TlPbI3 (Cmcm, orthorhombic) / LAK / computed widest DOS gap near the Fermi level EF 2.656 eV / computed electronic gap between occupied and empty levels 2.656 eV [lab value: band gap 2.25 eV (single crystal)]
InGa2Al3N6 (P3m1, trigonal), C_N center (site 6 of 6), on 1 of 18 sublattice sites / PBEsol / computed widest DOS gap near the Fermi level EF 1.741 eV / computed electronic gap between occupied and empty levels 0.000 eV
CsCaH3 (R-3m, rhombohedral), -1% biaxial strain in the (111) plane, indexed on the ordered cell / HSEsol / computed widest DOS gap near the Fermi level EF 3.968 eV / computed electronic gap between occupied and empty levels 3.968 eV
YSc2In2N5 (Immm, orthorhombic) / PBE / computed widest DOS gap near the Fermi level EF 1.033 eV / computed electronic gap between occupied and empty levels 1.033 eV
ordered Sn0.25Si0.75C (P-43m, cubic), V_Si^0 center, supercell of 32 atoms / HSE06+D3(BJ) / computed widest DOS gap near the Fermi level EF 1.512 eV / computed electronic gap between occupied and empty levels 0.540 eV
tetragonal SrHfO3, Ba_Sr center, on 1 of 8 sublattice sites / r2SCAN / computed widest DOS gap near the Fermi level EF 4.643 eV / computed electronic gap between occupied and empty levels 4.643 eV [lab value: undoped SrHfO3 (cubic perovskite, Pm-3m): band gap 6.1 eV]
ilmenite-type LiNbO3 / HSE06@PBE / computed widest DOS gap near the Fermi level EF 5.867 eV / computed electronic gap between occupied and empty levels 5.867 eV [lab value: LiNbO3 (R3c): optical gap 3.95 eV (taking the gap as indirect, at an unstated temperature, by optical absorption, on a near-stoichiometric single crystal)]
4H-SiC (P6_3mc, hexagonal), In_Si center (site 2 of 2), on 1 of 16 sublattice sites / PBE+D3(BJ) / computed widest DOS gap near the Fermi level EF 1.811 eV / computed electronic gap between occupied and empty levels 0.000 eV [lab value: undoped SiC (4H, P63mc): band gap 3.26 eV (below 5 K)]
In2Ga2P3As (Cmm2) / HSEsol / computed widest DOS gap near the Fermi level EF 1.316 eV / computed electronic gap between occupied and empty levels 1.316 eV
ordered AlSe0.25S0.75 (P3m1, trigonal), V_Al^0 center (site 3 of 4), supercell of 32 atoms / LDA / computed widest DOS gap near the Fermi level EF 0.759 eV / computed electronic gap between occupied and empty levels 0.000 eV
BeZnO2 (I-42d, tetragonal) / HSE06@PBE / computed widest DOS gap near the Fermi level EF 4.460 eV / computed electronic gap between occupied and empty levels 4.460 eV
Mo2SSe2Te (P3m1, trigonal), F_i^0 center, supercell of 24 atoms / r²SCAN+D3(BJ) / computed widest DOS gap near the Fermi level EF 0.314 eV / computed electronic gap between occupied and empty levels 0.000 eV
TiSnS3Se (P3m1, trigonal), Sb_Sn center, on 1 of 4 sublattice sites / r²SCAN0 / computed widest DOS gap near the Fermi level EF 0.288 eV / computed electronic gap between occupied and empty levels 0.000 eV
Cs2PbCdCl6 (P4/mmm), S substituting for Cl (next to 1 Cd and 1 Pb), 1 in 24 / PBE (remark: doubtful: the moment doesn't fit the electron count, so bands are partly filled on this k-mesh) / computed widest DOS gap near the Fermi level EF 1.873 eV / computed electronic gap between occupied and empty levels 0.000 eV
Mo3S4SeTe (Cm, monoclinic), Te_i^0 center, supercell of 27 atoms / PBE+D3(BJ) / computed widest DOS gap near the Fermi level EF 0.428 eV / computed electronic gap between occupied and empty levels 0.428 eV
TiSi5C6 (P3m1, trigonal) / PBE0 / computed widest DOS gap near the Fermi level EF 2.295 eV / computed electronic gap between occupied and empty levels 2.295 eV
ordered Cd0.75Zn0.25S (P-43m, cubic) / mBJ / computed widest DOS gap near the Fermi level EF 2.772 eV / computed electronic gap between occupied and empty levels 2.772 eV
trirutile-type Li2TiF6, Bi_Ti center, on 1 of 4 sublattice sites / r2SCAN / computed widest DOS gap near the Fermi level EF 2.070 eV / computed electronic gap between occupied and empty levels 0.345 eV
Ti4N4SO (Cm, monoclinic) / HSE06+D3(BJ) / computed widest DOS gap near the Fermi level EF 2.757 eV / computed electronic gap between occupied and empty levels 2.757 eV
Hf2SnSiO8 (I-4m2), Ge substituting for Si, 1 in 4 / HSE06@PBE / computed widest DOS gap near the Fermi level EF 5.142 eV / computed electronic gap between occupied and empty levels 5.142 eV
ThHf2O6 (P-31m, trigonal) / r2SCAN / computed widest DOS gap near the Fermi level EF 5.117 eV / computed electronic gap between occupied and empty levels 5.117 eV
TiSiC2 (R3m, rhombohedral), P_C center (next to 1 Si and 3 Ti), on 1 of 14 sublattice sites / HSEsol / computed widest DOS gap near the Fermi level EF 1.455 eV / computed electronic gap between occupied and empty levels 0.000 eV
W3MoS4Se4 (Pmm2, orthorhombic), W_S^0 center (next to 1 Mo and 2 W), supercell of 24 atoms / LDA / computed widest DOS gap near the Fermi level EF 0.316 eV / computed electronic gap between occupied and empty levels 0.000 eV
GaAlO3, Hg substituting for Ga in a sheet, 1 in 7 / HSE06 / computed widest DOS gap near the Fermi level EF 2.426 eV / computed electronic gap between occupied and empty levels 0.373 eV / total spin moment ms of the cell 1 μB / maximum spin magnetic moment on a single atom 0.177 μB